At the DFT-HSE06 level, CuZr3N (space group Cmcm) shows a theoretical Eg of 0.0 eV.
According to DFT-HSE06, NaAgGa2O4 (space group P-3m1) has a theoretical Eg of 2.8 eV.
At the r2SCAN+rVV10 level, Zr5Te6 (space group P63/mmc) shows an exfoliation energy (E_exf) of 27.2 meV/Å^2 and an exfoliation energy without dispersion correction of 7.8 meV/Å^2.
According to r2SCAN+U, CaMgMnO4 (space group Pmc21) has a V/N of 10 Å^3/atom.
At the DFT-PBEsol level, KCuTe (space group P213) shows a total magnetic moment per atom of 0.0 μ_B/atom.
When TlS (I4/mcm) is measured, the band gap is 0.9 eV. According to r2SCAN+rVV10, TlS (space group Immm) has a theoretical Eg of 1.0 eV.
In the lab, the (101) surface of TiO2 (I41/amd) shows an ionisation energy of 8.07 eV ((101) face, photoelectron spectroscopy). In the lab, TiO2 (anatase, I41/amd) shows an electron affinity of 4.2 eV. According to HSE06, with the vacuum from r2SCAN+rVV10, the (101) surface of anatase (TiO2) has an ionisation potential at the HSE06 level of 8.33 eV and an EA (HSE06, most stable surface) of 4.71 eV.
According to r2SCAN, harmonic, CsTaTeO6 (space group P4122) (element: Cs) has a minimum optical phonon frequency at q = 0 (r2SCAN, imaginary given as negative) of 43 cm-1, a r2SCAN maximum zone-center phonon frequency without the nonanalytic correction of 941 cm-1, an ω_min at cell-doubling q-points (r2SCAN, negative if imaginary) of 42 cm-1, a frequency of the most unstable phonon mode from r2SCAN (negative, or 0 if all modes are stable) of 0 cm-1, an upper limit of the r2SCAN phonon spectrum of 945 cm-1 and an avg. phonon freq. (DFT, r2SCAN) of 358 cm-1.
According to DFT-r2SCAN, Os4Ti3Ge (space group Im-3m) has an incompressibility of 270 GPa.
At the DFT-r2SCAN level, Sr3Ir2O7 (space group P2/c) shows an energy to create one oxygen vacancy on a crystal facet of 3.50 eV.
According to DFT-r2SCAN, an AlNbCo2(101) slab (space group I4/mmm) has a γ_surf of 2.7 J m-2.
At the DFT-PBEsol level, Al8ZnPt4Ni6Ti (space group I4/mmm) shows an enthalpy of formation of -0.7 eV atom⁻¹.
According to r2SCAN+rVV10, an Al2Zn2LiCsTe6(010) slab (space group C2221) has a depth of the valence band maximum below the vacuum level in semilocal DFT of 1.16 eV and a semilocal EA of -0.23 eV.
According to r2SCAN with independent particles and HSE06's gap, at long wavelengths, Tl3Y5O12 (space group R-3) (gap: HSE06, wavelength: 589, thickness: 500) has an independent-particle refractive index in the long-wavelength limit of 2.06 and a long-wavelength birefringence in the independent-particle approximation of 0.031.
According to DFT-HSE06, Ag2InAlO4 (space group P-3m1) has an enthalpy of formation of -1.5 eV atom⁻¹.
According to RPBE, a Ni6Ge3Sb(100) slab (space group C2) has a H adsorption energy (RPBE) of -0.39 eV, a S adsorption energy (RPBE) of -0.96 eV and a DFT-RPBE ΔΔE_ads(H − S) of 0.58 eV.